formula	space group	theory	remark	result	experimental value
tetragonal Na₂O₆SiU	I4₁/acd	r2SCAN meta-GGA	-	calculated smallest direct gap 2.29 eV; calculated Eg^SOC 2.05 eV	-
monoclinic F₅YZn	C2/c	GW (G0W0@r²SCAN)	-	calculated smallest direct gap 9.77 eV; Z factor at the valence band edge 0.81; quasiparticle renormalization factor Z at the CBM 0.88; calculated Eg^SOC 9.76 eV; calculated direct band gap with SOC 9.76 eV	-
monoclinic IrSiTe	P2₁/c	GW (G0W0@r²SCAN)	-	calculated smallest direct gap 1.68 eV; Z factor at the valence band edge 0.78; quasiparticle renormalization factor Z at the CBM 0.78; calculated Eg^SOC 1.44 eV; calculated direct band gap with SOC 1.66 eV	-
orthorhombic BeRb₂Te₂	Ibam	HSE06 hybrid DFT	-	calculated smallest direct gap 3.37 eV; calculated Eg^SOC 3.12 eV; calculated direct band gap with SOC 3.18 eV	-
orthorhombic EuO₇Si₂Zn₂	Cmcm	HSE06 hybrid DFT	-	calculated smallest direct gap 1.95 eV	-
rhombohedral InLaO₃	R-3c	HSE06 hybrid DFT	-	calculated smallest direct gap 4.45 eV; calculated Eg^SOC 4.44 eV	-
triclinic Br₄CuI₂	P1	HSE06 hybrid DFT	-	calculated smallest direct gap 1.11 eV	-
cubic BaCs₄Np₃O₁₂	Im-3m	r²SCAN+U	-	calculated smallest direct gap 2.12 eV; calculated Eg^SOC 1.30 eV	-
RbCa2NpO6	R3	HSE06 hybrid DFT	-	calculated smallest direct gap 3.30 eV; calculated Eg^SOC 2.95 eV; calculated direct band gap with SOC 2.95 eV	-
monoclinic KSe₄SiY	P2₁	HSE06 hybrid DFT	-	calculated smallest direct gap 3.19 eV; calculated Eg^SOC 3.04 eV	-
monoclinic C₁₁H₈F₇N₂O₃PS	Pc	HSE06 hybrid DFT	-	calculated smallest direct gap 4.07 eV; calculated Eg^SOC 4.07 eV	-
Na2In2Se3S	C2	HSE06 hybrid DFT	-	calculated smallest direct gap 2.49 eV; calculated Eg^SOC 2.46 eV	NaInS0.5Se1.5 (alloy, R-3m): band gap = 2.48 eV (optical reflectance)
orthorhombic Mo₂N₆Sr₃	Imm2	HSE06 hybrid DFT	-	calculated smallest direct gap 2.29 eV; calculated Eg^SOC 2.00 eV	-
tetragonal Br₂F₂PbSr	P4mm	HSE06 hybrid DFT	-	calculated smallest direct gap 4.38 eV; calculated Eg^SOC 3.82 eV; calculated direct band gap with SOC 3.91 eV	-
orthorhombic Ca₂MoN₄Zn	Pmn2₁	r2SCAN meta-GGA	-	calculated smallest direct gap 2.69 eV	-
Cs2Sn(PO4)2	P-3	r2SCAN meta-GGA	-	calculated smallest direct gap 4.65 eV; calculated Eg^SOC 4.64 eV	-
Cs2LiPO4	Cmc21	HSE06 hybrid DFT	-	calculated smallest direct gap 6.30 eV; calculated Eg^SOC 6.30 eV	-
ZnIn2SnP4	I-42m	GW (G0W0@r²SCAN)	-	calculated smallest direct gap 1.47 eV; Z factor at the valence band edge 0.76; quasiparticle renormalization factor Z at the CBM 0.78; calculated Eg^SOC 1.45 eV; calculated direct band gap with SOC 1.45 eV	-
Ag(C2H6N2S)(CN)	P-1	HSE06 hybrid DFT	-	calculated smallest direct gap 4.29 eV; calculated Eg^SOC 4.24 eV	-
PNF2	Cmc21	HSE06 hybrid DFT	-	calculated smallest direct gap 7.66 eV; calculated Eg^SOC 7.66 eV	-
triclinic C₈H₁₄N₄O₄	P-1	HSE06 hybrid DFT	-	calculated smallest direct gap 3.97 eV; calculated Eg^SOC 3.91 eV	-
hexagonal Cl₄DyH₂Tm	P-6m2	HSE06 hybrid DFT	4f levels left out	calculated smallest direct gap 5.40 eV	-
orthorhombic AlS₈Ti₂V₂	Imm2	HSE06 hybrid DFT	-	calculated smallest direct gap 1.01 eV	-
orthorhombic As₂Ca₃InN	Immm	HSE06 hybrid DFT	-	calculated smallest direct gap 0.08 eV; calculated Eg^SOC 0.00 eV	-